1. Cs2AgTaS4 [Fddd], -1.5% uniaxial strain along [100]: PBEsol longest center-to-vertex distance in the S coordination polyhedron 2.501 Å, mean transverse normal strain 0.418 %
2. PtCoO2 [R-3m]: LAK (remark: doubtful) density of states within about 0.2 eV of the Fermi energy 0.112 states/eV per atom
3. CInSSc [No. 156]: LDA conduction-band effective mass 1.28 m_0
4. Al2N4NbO2Ta [No. 1]: PBE calculated direct gap Eg,dir 2.918 eV
5. α-quartz-type carbon dioxide, external pressure of 4 GPa: PBE0@PBE calculated direct gap Eg,dir 9.671 eV
6. AlGaIn2S6 [No. 187]: MACE-MPA-0 (machine-learned potential) volume per atom 21.2 Å3/atom
7. ordered Zr0.5Ti0.5O2 [No. 119], biaxially strained by -1% in the (001) plane: PBE calculated direct gap Eg,dir 2.546 eV [experiment: unstrained Zr0.5Ti0.5O2 (alloy, Pbcn): band gap = 3.65 eV (diffuse reflectance at room temperature)]
8. Ag5CuSn6 [No. 164], biaxially strained by -0.5% in the (0001) plane: LDA (remark: doubtful) energy relative to the unstrained structure 0.678 meV atom⁻¹
9. BiInSe2Te [No. 160]: PBE+D3(BJ) bulk modulus 37 GPa
10. BaO6SrZr2 [No. 123], biaxially strained by +1.5% in the (001) plane: PBE energy relative to the unstrained structure 6.364 meV atom⁻¹, average of the two in-plane principal stresses (tension taken as positive) 4.689 GPa
11. Al2Ga2InN7Sc2 [No. 44]: PBEsol ΔHf -0.87 eV/atom
12. Sn3GeSi2N8 [Pm], +3% biaxial strain in the (001) plane: PBEsol volume per atom 14.0 Å3/atom
13. Co3Cu2 [No. 71], under uniaxial strain of -1.6% in the [100] direction: LDA magnetic moment 0.86 μ_B/atom
14. Ir2NbO8Ru [No. 35], biaxially strained by +1% in the (001) plane: PBEsol lattice parameter a 6.508 Å, length of lattice vector b 6.628 Å, c-axis length 6.104 Å, density 8.911 g/cc, nearest-neighbor distance averaged over all atoms 1.975 Å, d_min(Ir–first shell) 1.977 Å
15. wurtzite zinc sulfide, wurtzite-type initial configuration: B3LYP calculated energy gap 3.82 eV [experiment: band gap = 3.91 eV (2H, 2 K, gap at Gamma)]
16. Co2Pt3PdSi3 [Amm2]: BLYP density of states within about 0.2 eV of the Fermi energy 0.718 states/eV per atom, degree of spin polarisation around EF -68.76 %, largest atomic spin magnetic moment 1.107 Bohr magnetons